Experiment gives Co3B (orthorhombic, Pnma) a density of 8.13 g/cm³ (theoretical density).
Task: estimate the DFT (PBE) result for Co3B in P-3m1.
Answer: crystallographic density Dx 8.145 g/cm^3, average nearest-neighbour interatomic distance 2.128 Å, a-axis length 2.562 Å, unit cell dimension c 6.730 Å and mean distance between the boron site and the 12 closest atoms 2.283 Å

Task: estimate the PET-OMat-S (machine-learned potential) result for Al2CuRh in #123.
Answer: Hill-averaged shear modulus GH 54.17 GPa, Hill Young's modulus EH 144.7 GPa, C11 178.5 GPa, C12 127.9 GPa, C13 133.5 GPa and C33 175.9 GPa

Q: What does DFT (PBEsol) give for Ca3P2 in #164 (-2% strain applied along the [11-20] axis)?
A: The softest optical mode frequency at q = 0 (negative if unstable) is 138.7 cm^-1, the average high-frequency dielectric constant is 7.596 and the isotropically averaged refractive index n(λ → ∞) is 2.756.

Q: What does PET-OMat-S (machine-learned potential) give for ordered Ta0.5Nb0.5C in #174 (biaxial ε∥ = +2.4%, (0001) plane)?
A: The cell volume per atom is 13 Å³ per atom.

Experimentally, TiSrO3 (I4/mcm) has a = 5.511, c = 7.796 Å (diffraction). Experimentally, TiSrO3 (isometric, Pm-3m) has a density of 5.13 g/cm³ (single crystal).
Task: estimate the DFT-LDA result for antiferrodistortive TiSrO3.
Answer: a-axis length 5.444 Å, unit cell dimension c 7.755 Å, crystallographic density Dx 5.304 g/cm^3 and average nearest-neighbour interatomic distance 2.068 Å

Q: What does DFT-LDA give for Ta2Nb2C3Si in R3m (-0.75% uniaxial strain along [0001])?
A: The a-axis length is 3.112 Å, the unit cell dimension c is 35.12 Å, the crystallographic density Dx is 10.35 g/cm^3, the average nearest-neighbour interatomic distance is 2.242 Å, the shortest Si–X distance (X in the first shell) is 2.764 Å and the maximum first-shell Si–neighbour separation r_max is 3.112 Å.

Q: What does r2SCAN meta-GGA give for In4Al2As5Sb in P1?
A: The a-axis length is 4.269 Å, the lattice constant b is 7.397 Å, the unit cell dimension c is 11.30 Å, the crystallographic density Dx is 5.076 g/cm^3, the average nearest-neighbour interatomic distance is 2.562 Å and the shortest Sb–X distance (X in the first shell) is 2.713 Å.

Task: estimate the HSE06@PBE result for ordered CdTe0.75Se0.25 in #215 (sheared by +5.4% between the [001] and [110] axes).
Answer: theoretical Eg^dir 1.161 eV

Q: What does DFT (PBE) give for Ag3Pt in #10?
A: The crystallographic density Dx is 12.51 g/cm^3, the average nearest-neighbour interatomic distance is 2.810 Å, the a-axis length is 2.816 Å, the lattice constant b is 4.789 Å, the unit cell dimension c is 5.121 Å and the conventional unit cell angle β is 94.21 degrees.

Task: estimate the PW91 result for ZrSe2 in Fm-3m (remark: doubtful).
Answer: average DOS within approximately ±0.2 eV of the Fermi level 0.507 states/eV per atom

Task: estimate the HSE06 hybrid DFT result for VTiW2O8 in #71 (under biaxial strain of +2.4% in the (001) plane, other dimensions fixed) (remark: not the ground state).
Answer: highest spin magnetic moment among all atomic sites 1.570 μ_B

Q: What does DFT (PBE) give for Sm2CrB2 in P42/mnm?
A: The heat of formation is 0.0 eV per atom.